Computed values

Compound & Symmetry & Case & Theory & Remark & Result & experiment \\
\hline
MnP-type NiSi & Pnma & +2% biaxial strain in the (100) plane & PET-OMAD-S (machine-learned potential) & - & strain energy 6.002 meV/atom; direction-averaged in-plane stress σip (positive for tension) 4.046 GPa & - \\
ZnAsS3 & #12 & - & r2SCAN+D3(BJ) & without LO-TO splitting & highest phonon wavenumber at q = 0 (without LO–TO splitting) 427 cm-1 & - \\
CuZn2AlTe4 & I-42m & - & DFT (r2SCAN) & - & formation energy per atom -0.50 eV per atom & - \\
1T-VTe2 & P-3m1 & +4.5% shear strain between [1-100] and [11-20] & HSE06+D3(BJ) & - & lowest q = 0 optical phonon frequency ν_opt (minus sign if imaginary) 107.4 cm-1 & - \\
ZrTa2C3 & Immm & - & WC & - & electronic density of states near the Fermi level (within about 0.2 eV) 0.288 states/eV per atom & - \\
NiCu4Al5 & #123 & - & DFT-LDA & - & electronic density of states near the Fermi level (within about 0.2 eV) 0.229 states/eV per atom & - \\
Cs3RbAs4H4 & #1 & at 1 gigapascals & DFT (r2SCAN) & - & cell volume per atom 26.5 Å³ per atom & - \\
CaPdCu2 & R3m & - & r2SCAN+rVV10 & - & cell volume per atom 18.3 Å³ per atom & - \\
In6P5Sb & P3m1 & - & TPSS & - & formation energy per atom -0.14 eV per atom & - \\
SrCa2NSb & P4/mmm & - & DFT (PBEsol) & doubtful: the gap is so narrow that the bands may be inverted & average electron effective mass 0.13 m0 & - \\
GaBiO4 & Cmmm & - & hybrid DFT (HSE06) & - & formation energy per atom -1.17 eV per atom & - \\
hexagonal hafnium diboride & - & (10-10)-plane biaxial strain: +2.25% & hybrid DFT (HSE06) & - & cell volume per atom 10.3 Å³ per atom & unstrained HfB2 (P6/mmm): volume = 9.90 Å³/atom (diffraction) \\
Mo3Pt2Cu3 & #115 & - & rev-vdW-DF2 & - & electronic density of states near the Fermi level (within about 0.2 eV) 0.631 states/eV per atom & - \\
MgRuTe & #216 & - & PET-MAD-S 1.6 (machine-learned potential) & - & lowest q = 0 optical phonon frequency ν_opt (minus sign if imaginary) 162.2 cm-1 & - \\
ordered Al0.5In0.375Ga0.125 & #123 & - & r2SCAN+rVV10 & doubtful: it includes the strain energy of another functional's geometry & formation energy per atom 0.18 eV per atom & - \\
Cu3InSnSe2 & #166 & - & hybrid DFT (HSE06) & - & electronic density of states near the Fermi level (within about 0.2 eV) 0.401 states/eV per atom & - \\
MgZnO2 & P4/mmm & -1% uniaxial strain along [110] & DFT (r2SCAN) & - & strain energy 0.640 meV/atom; uniaxial stress (+ tensile, − compressive) -2.146 GPa & - \\
NaSiH & #11 & - & MACE-MPA-0 (machine-learned potential) & without LO-TO splitting & highest phonon wavenumber at q = 0 (without LO–TO splitting) 1721 cm-1 & - \\
MoSi2-type Au2Al & #139 & (110)-plane biaxial strain: +3% & PET-OMAD-S (machine-learned potential) & - & cell volume per atom 16.4 Å³ per atom & - \\
Au3TaS3Te & #160 & - & DFT (PBEsol) & doubtful & total (electronic + ionic) dielectric constant 8.8 & - \\
HfPt2Au & #123 & - & optB88-vdW & - & calculated VBM–CBM gap 0.00 eV & - \\
ordered Mg0.25Cd0.75Te & #121 & - & HSEsol & - & cell volume per atom 33.7 Å³ per atom & - \\
Au2ZnSiTe4 & #82 & - & r2SCAN+rVV10 & - & cell volume per atom 28.7 Å³ per atom & - \\
GdSnC & P4/nmm & - & DFT (PBEsol) & - & lowest q = 0 optical phonon frequency ν_opt (minus sign if imaginary) 54.23 cm-1 & - \\
CoLi7 & I4/mmm & - & DFT (PBEsol) & - & formation energy per atom 0.20 eV per atom & - \\
NaAlH4 & Cmcm & - & DFT (r2SCAN) & - & cell volume per atom 13.1 Å³ per atom & NaAlH4 (I41/a): volume = 11.92 Å³/atom (diffraction) \\
FeB-type hafnium monosilicide & #62 & - & DFT-LDA & - & calculated VBM–CBM gap 0.00 eV & - \\
rutile stannic oxide & #136 & under uniaxial strain of -3% in the [001] direction & rigid-ion Morse (force field) & - & cell volume per atom 11.8 Å³ per atom & unstrained SnO2 (P42/mnm): volume = 11.91 Å³/atom (diffraction) \\
CdHg2ZnTeS3 & Amm2 & - & Stillinger-Weber (force field) & without LO-TO splitting & highest phonon wavenumber at q = 0 (without LO–TO splitting) 406 cm-1 & - \\
LaHfN2 & #166 & - & hybrid DFT (HSE06) & - & calculated VBM–CBM gap 0.00 eV & - \\
1T-hafnium(IV) selenide & #164 & - & HSE06+D3(BJ) & - & calculated VBM–CBM gap 1.16 eV & band gap = 1.31 eV (20 K, transmittance and thermoreflectance) \\
InGa2AlSb4 & #111 & (001)-plane biaxial strain: +1% & evGW@r2SCAN & - & calculated Eg^dir 0.762 eV & - \\